DFT results

- Pt2CuGa2 (#164): PBEsol (remark: without LO-TO splitting) highest Γ-point phonon frequency 221 1/cm
- Fe3Ge (Pm-3m), -1% uniaxial strain along [111]: HSE06 cell volume per atom 12.7 Å3/atom [expt.: unstrained Fe3Ge (P63/mmc): volume 12.21 Å³/atom (diffraction)]